Simulation summary

DFT (PBEsol) predicts that Be2NbSi2Y [No. 164] has a density of electronic states g(E) within roughly 0.4 eV on either side of the Fermi level of 0.251 states/eV per atom.
DFT-LDA predicts that a neutral Li vacancy (14-fold site) in Li2Ga [Cmcm] (36-atom cell) has a density of electronic states g(E) within roughly 0.4 eV on either side of the Fermi level of 0.263 states/eV per atom.
DFT (PBEsol) predicts that Ti_Zr (site 3 of 3) in HfN2Zr [No. 156] (16.7% Ti) has a density of electronic states g(E) within roughly 0.4 eV on either side of the Fermi level of 0.339 states/eV per atom.
r2SCAN meta-GGA predicts that AlRu2Ta [No. 123] has a density of electronic states g(E) within roughly 0.4 eV on either side of the Fermi level of 0.222 states/eV per atom.
WC predicts that neutral V_Te (next to 1 S) in a sheet of Hf2S3Te3 (32-atom cell) has a density of electronic states g(E) within roughly 0.4 eV on either side of the Fermi level of 0.178 states/eV per atom.
DFT (PBEsol) predicts that N_O (next to 2 W) in O5RuW [No. 38] (under +0.75% of biaxial strain in the (100) plane (on the ordered crystal's own axes), 10% N) has a density of electronic states g(E) within roughly 0.4 eV on either side of the Fermi level of 0.289 states/eV per atom.
r2SCAN meta-GGA predicts that Pb_Sn in CoMnSn2 [No. 225] (25% Pb) (remark: not the ground state) has a density of electronic states g(E) within roughly 0.4 eV on either side of the Fermi level of 0.654 states/eV per atom, a degree of spin polarisation around E_F of -34.82 %, a net spin magnetization integrated over the cell of 10.5 μ_B and a maximum local spin moment of 3.934 μ_B.
DFT (PBE) predicts that neutral V_Ga in CuGaInO4 [No. 160] (28-atom cell) has a density of electronic states g(E) within roughly 0.4 eV on either side of the Fermi level of 0.307 states/eV per atom, a degree of spin polarisation around E_F of 21.01 %, a net spin magnetization integrated over the cell of 2.04 μ_B and a maximum local spin moment of 0.659 μ_B.
DFT (PBEsol) gives Cl_O in rutile O2V [No. 136] (1 in 16) a density of electronic states g(E) within roughly 0.4 eV on either side of the Fermi level of 0.520 states/eV per atom, a degree of spin polarisation around E_F of 58.90 %, a net spin magnetization integrated over the cell of 6.998 μ_B and a maximum local spin moment of 0.903 μ_B.
DFT (PBEsol) gives PtHg4 [Im-3m] a density of electronic states g(E) within roughly 0.4 eV on either side of the Fermi level of 0.197 states/eV per atom.
SCAN predicts that Ti substituting for Zr (11-fold site) in omega-Zr [P6/mmm] (11.1% Ti) has a density of electronic states g(E) within roughly 0.4 eV on either side of the Fermi level of 0.984 states/eV per atom.
TPSS gives Pt substituting for Cu (site 3 of 4) in Ag3Cu4Al3 [P3m1] (25% Pt) a density of electronic states g(E) within roughly 0.4 eV on either side of the Fermi level of 0.301 states/eV per atom.
DFT-LDA gives a neutral Cu vacancy (site 1 of 4) in PdCu7 [Pmmm] (32-atom cell) a density of electronic states g(E) within roughly 0.4 eV on either side of the Fermi level of 0.316 states/eV per atom.
optB88-vdW gives I_S in HfSTe [No. 156] (1 in 9) (remark: doubtful) a density of electronic states g(E) within roughly 0.4 eV on either side of the Fermi level of 0.233 states/eV per atom.
optB88-vdW gives Sn_Si (next to 4 Al, 1 Si and 5 W) in AlSi3W2 [No. 99] (1 in 12) a density of electronic states g(E) within roughly 0.4 eV on either side of the Fermi level of 0.342 states/eV per atom.
revTPSS predicts that AlNaSi [No. 67] (under -1% of biaxial strain in the (110) plane) has a density of electronic states g(E) within roughly 0.4 eV on either side of the Fermi level of 0.143 states/eV per atom.
DFT (PBEsol) predicts that P substituting for B in AlB2-type VB2 [P6/mmm] (1 in 16) has a density of electronic states g(E) within roughly 0.4 eV on either side of the Fermi level of 0.448 states/eV per atom.
r2SCAN meta-GGA gives AgOPTh [No. 129] a density of electronic states g(E) within roughly 0.4 eV on either side of the Fermi level of 0.016 states/eV per atom.
DFT (PBEsol) predicts that N6Ti5Zr [No. 12] has a density of electronic states g(E) within roughly 0.4 eV on either side of the Fermi level of 0.397 states/eV per atom.
DFT-LDA gives a sheet of TaMoSeS3 a density of electronic states g(E) within roughly 0.4 eV on either side of the Fermi level of 0.549 states/eV per atom and a mixing energy relative to isostructural TaMoSe4 and TaMoS4 sheets of 7.343 meV/atom.
r2SCAN meta-GGA predicts that TaNbN [P3m1] has a density of electronic states g(E) within roughly 0.4 eV on either side of the Fermi level of 0.415 states/eV per atom.
r2SCAN meta-GGA predicts that FeLaO3 [No. 221] has a density of electronic states g(E) within roughly 0.4 eV on either side of the Fermi level of 0.311 states/eV per atom, a degree of spin polarisation around E_F of -40.28 % and a maximum local spin moment of 3.343 μ_B. In the lab, FeLaO3 (Pnma) shows an ordered moment of 4.4 μB (for Fe, at 110 K, by neutron diffraction, on a polycrystal).
r2SCAN meta-GGA gives TaV2B6 [R-3m] a density of electronic states g(E) within roughly 0.4 eV on either side of the Fermi level of 0.403 states/eV per atom, an isotropic shear modulus μ (Hill approximation) of 235.8 GPa, a Young's modulus (Voigt–Reuss–Hill average) of 560.0 GPa, a max. Γ phonon freq. (computed cell) of 917.8 cm^-1, a formation energy referenced to the P6/mmm phases of VB2 and TaB2 of 19.20 meV/atom and an isotropic Poisson ratio (VRH) of 0.187.
DFT (PBEsol) predicts that neutral P_Hf in TiP-type HfP [No. 194] (32-atom cell) has a density of electronic states g(E) within roughly 0.4 eV on either side of the Fermi level of 0.279 states/eV per atom.